Computed values

formula, space group, system, expt., theory, volume per atom [Å3/atom]
SnBaO₃, I4/m, -, SnBaO3 (Pm-3m): volume 13.87 Å³/atom (diffraction), CHGNet 0.3.0 (machine-learned potential), 18
TiSe2, P42/nmc, -, TiSe2 (P-3m1): volume 21.80 Å³/atom (diffraction), r2SCAN, 21
WMo3S8, Imm2, -2% uniaxial strain along [001], -, r2SCAN+D3(BJ), 18
BiTiBaNaO₆, F4̄3m, -2% uniaxial strain along [001], -, PBEsol, 13
WNb₂Ti₃N₆, Cmmm, -, -, PET-OMat-S (machine-learned potential), 10
In₅As₃Sb₂, Imm2, -, -, SevenNet-0 (machine-learned potential), 32
CrZr2N3, I4/mmm, -, -, PBE, 11
TiHfSi₂, Pmn2₁, -2.25% biaxial strain in the (001) plane, -, PBE, 16
Pb₄C₃Ge, P4̄m2, at 6 GPa, -, LDA, 19
Pb2SnHg2S5, R3m, -, -, PET-MAD-S 1.6 (machine-learned potential), 24
Ru3SiGe4, P3m1, -, -, r2SCAN, 18
ReVS₂Te₂, P6̄m2, +1% biaxial strain in the (0001) plane, -, PBE+D3(BJ), 19
Pb₄SSe₂Te, R3m, -0.5% biaxial strain in the (0001) plane, -, PET-OMat-S (machine-learned potential), 30
TiZrPb₂O₆, Pmm2, started as Pm, -, MACE-MPA-0 (machine-learned potential), 15
InAl₃N₄, Pm3̄m, at 9 GPa, -, LDA, 9
D022 Al₃Ti, -, -, -, r2SCAN, 16
AgLi₂HF₂, P3̄m1, -1.5% biaxial strain in the (0001) plane, -, PBEsol, 10
MoTi₃Si₈, C222, -, -, optB86b-vdW, 14
TiNiGe2Si2, C2, -, -, LDA, 14
Si8Ge3C3Sn2, P3m1, -1% uniaxial strain along [0001], -, PET-OMat-S (machine-learned potential), 19
Ge₃SiO₈, Immm, -, -, PET-OMat-S+D3(BJ) (machine-learned potential), 9
Ni₂La₂SrO₇, I4/mmm, -, -, PBE+U, 13
LiNa₂ClBr₂, P3m1, -, -, PBEsol, 23
CdSnO₂, Imma, -, -, LDA, 16
HfP, P6₃/mmc, -, -, rev-vdW-DF2, 18
FePt2Ni, P4/mmm, +2.4% uniaxial strain along [001], -, EAM (force field), 13
Co₉VTiHf, R3m, -, -, PBE, 12
Nb₂SSe₂Te, P3m1, -, -, optB88-vdW, 24
Sn₃SiO₈, Cmmm, -, -, MACE-MPA-0+D3(BJ) (machine-learned potential), 11
SnTiPb₂O₆, I4mm, -, -, PBEsol, 13
Sn₂NiCu₃Ag₂, Pm, -, -, PET-OMat-S (machine-learned potential), 16
Ni₃Ir₃Mn₂, P4mm, -, -, PBEsol, 12